anti-K2NiF4-type Ba4Bi2O: calculated and measured properties

### Lattice constant a
| source | value | notes |
|---|---|---|
| HSE06 | 5.298 Å | calculated |
| PBEsol | 5.29 Å | calculated |
| measured | 5.266 Å | single crystal, 298 K, single-crystal X-ray diffraction |

### Lattice constant c
| source | value | notes |
|---|---|---|
| HSE06 | 18.64 Å | calculated |
| PBEsol | 18.34 Å | calculated |
| measured | 18.625 Å | single crystal, 298 K, single-crystal X-ray diffraction |